crystal & space group & system & functional & remark & result & experiment \\
\hline
TiGeO4 & #14 & - & PBEsol & - & volume per atom 10.1 Å^3/atom & - \\
ordered InP0.75Sb0.25 & #38 & +1.2% uniaxial deformation along [010] & LDA & - & volume per atom 27.1 Å^3/atom & - \\
rock-salt magnesium oxide & - & at 10 GPa & PBEsol & - & volume per atom 8.8 Å^3/atom & MgO (Fm-3m) at ambient pressure: volume 9.34 Å³/atom (296 K, diffraction) \\
IrCo2 & P-3m1 & +0.8% biaxial strain in the (0001) plane & PBEsol & - & volume per atom 12.0 Å^3/atom & - \\
ZrNbO4 & #18 & - & r²SCAN & - & crystal density 5.610 g/cm^3; mean NN distance 2.004 Å; unit cell dimension a 4.847 Å; unit cell dimension b 5.284 Å; unit-cell parameter c 5.735 Å; average Nb-site bond length (6 nearest neighbors) 2.055 Å & - \\
monoclinic sodium carbonate & - & +1.2% biaxial strain parallel to (100) & revPBE+D3(BJ) & - & volume per atom 11.6 Å^3/atom & unstrained Na2CO3 (C2/m): volume 11.56 Å³/atom (295 K, diffraction) \\
Ti3VSi4 & Pmmm & -1.5% biaxial strain in the (010) plane & PBE & - & unit cell dimension a 3.481 Å; unit cell dimension b 4.331 Å; unit-cell parameter c 7.446 Å; crystal density 4.540 g/cm^3; mean NN distance 2.536 Å; shortest bond length from V to its first coordination sphere 2.517 Å & - \\
Al2Cu & Fm-3m & at 20 GPa & optB88-vdW & - & volume per atom 14.1 Å^3/atom & Al2Cu (I4/mcm) at ambient pressure: volume 14.96 Å³/atom (diffraction) \\
MgGeN2 (magnesium germanium nitride) & #166 & +1% biaxial strain parallel to (0001) & vdW-DF-C09 & - & wavenumber of the lowest-lying optical phonon at the Brillouin zone centre (negative if imaginary) 216.0 cm-1 & - \\
KCdI3 & #221 & at 8 GPa & r²SCAN & - & volume per atom 33.9 Å^3/atom & - \\
CaF2-type platinum dialuminide & - & -1% biaxial strain parallel to (001) & PBEsol & - & crystal density 8.126 g/cm^3; mean NN distance 2.548 Å; shortest bond length from Pt to its first coordination sphere 2.548 Å; longest Pt bond length in the first coordination shell 2.548 Å; strain component in the direction normal to (001) 1.338 % & unstrained PtAl2 (Fm-3m): density 7.963 g/cm³ (X-ray) \\
AgNbO3 (silver niobate) & #148 & - & PBEsol & - & formation enthalpy -1.91 eV/atom & - \\
Li2TlBiCl6 & #225 & - & HSE06@PBE & - & calculated direct band gap 1.861 eV & - \\
Mn3GaN & Pm-3m & spins alternating (111) planes & PBEsol & - & DOS within ~0.4 eV of EF 0.790 states/eV per atom; maximum spin magnetic moment on a single atom 1.152 μ_B; energy relative to the FM-initialized state -4.63 meV per Mn atom & Mn3GaN (cubic, Pm-3m): ordered moment 2.34 μB (for Mn, 4.2 K) \\
FeS (iron(II) sulfide) & - & 2D slab & HSE06 & doubtful: this k-mesh is coarse for a metal & work function 4.87 eV & - \\
NbWMo2S8 & P3m1 & +2% biaxial strain in the (0001) plane & GFN1-xTB (tight binding) & - & volume per atom 17.7 Å^3/atom & - \\
Cu3SbP2Cl2 & #42 & - & PET-OMAD-S (machine-learned potential) & - & formation enthalpy -0.10 eV/atom & - \\
4H-SiC & P63mc & at 4 GPa & HSE06 & - & calculated direct band gap 4.437 eV & SiC (cubic, F-43m) at ambient pressure: smallest direct gap 6.0 eV (300 K) \\
CdZnSeTe & #25 & -0.8% biaxial strain parallel to (100) & SevenNet-l3i5+D3(BJ) (machine-learned potential) & - & wavenumber of the lowest-lying optical phonon at the Brillouin zone centre (negative if imaginary) 37.94 cm-1 & - \\
HfO2 (hafnia) & #137 & at 8 GPa & r²SCAN & - & wavenumber of the lowest-lying optical phonon at the Brillouin zone centre (negative if imaginary) 112.1 cm-1; average electronic part of the relative permittivity 4.768; directionally averaged long-wavelength refractive index 2.183; birefringence (ne − no) -0.090 & HfO2 (phase not stated) at ambient pressure: electronic permittivity 4 (from refractive index squared), refractive index 1.95 (infrared) \\
SnBi2Se4 & #22 & - & LDA & - & calculated band-gap energy 0.00 eV & - \\
SrTi2HfO6 & R32 & at 1.5 GPa & r²SCAN & - & DOS within ~0.2 eV of EF 0.299 states/eV per atom; spin polarisation of the electronic states near the Fermi level 81.36 %; maximum spin magnetic moment on a single atom 0.577 μ_B & - \\
Pb2ZrSnO6 & P4mm & +0.5% biaxial strain in the (110) plane & PBEsol & - & unit cell dimension a 4.123 Å; unit-cell parameter c 8.335 Å; crystal density 8.442 g/cm^3; mean NN distance 2.144 Å; shortest bond length from Pb to its first coordination sphere 2.541 Å; longest Pb bond length in the first coordination shell 2.580 Å & - \\
Pt3Sb & #139 & applied [100]–[001] shear of +2.25% & PBE & - & calculated band-gap energy 0.00 eV & - \\
PdS2 & Pbca & - & PBE+D3(BJ) & - & unit cell dimension a 5.536 Å; unit cell dimension b 5.595 Å; unit-cell parameter c 7.020 Å; crystal density 5.210 g/cm^3; mean NN distance 2.173 Å; minimum distance from Pd to any other atom 2.345 Å & a = 5.46, b = 5.541, c = 7.531 Å (diffraction, on the paper's own axes), density 4.91 g/cm³ \\
NbRu4MoC6 & #187 & +3% uniaxial deformation along [0001] & MACE-MPA-0 (machine-learned potential) & - & strain energy Es 14.19 meV/atom; uniaxial stress (+ tensile, − compressive) 15.53 GPa & - \\
PtPdTe2S2 & #10 & - & PET-OMat-S (machine-learned potential) & - & bulk modulus B0 46 GPa & - \\
HfS3 (hafnium trisulfide) & #11 & +4.5% equibiaxial strain in (001), other strain components zero & r2SCAN+rVV10 & - & average electron effective mass 0.68 m₀ & - \\
Sr2TiNbO6 & #123 & -1.2% uniaxial deformation along [001] & PBEsol & - & DOS within ~0.2 eV of EF 0.189 states/eV per atom; strain energy Es 1.931 meV/atom; uniaxial stress (+ tensile, − compressive) -4.085 GPa & - \\
AlNbO4 (aluminum niobate) & #115 & - & PBE & doubtful: the cell is unstable against strain in DFT & elastic stiffness constant C11 355.1 GPa; elastic stiffness constant C12 253.9 GPa; elastic stiffness constant C13 64.29 GPa; elastic stiffness constant C33 250.7 GPa; elastic stiffness constant C44 -1367 GPa & - \\
calcite-type VBO3 & R-3c & - & PBEsol & without LO-TO splitting & highest optical phonon frequency at Γ 1185 cm-1 & - \\
TiAl (titanium aluminide) & #10 & - & PET-MAD-S 1.6 (machine-learned potential) & - & volume per atom 16.2 Å^3/atom & - \\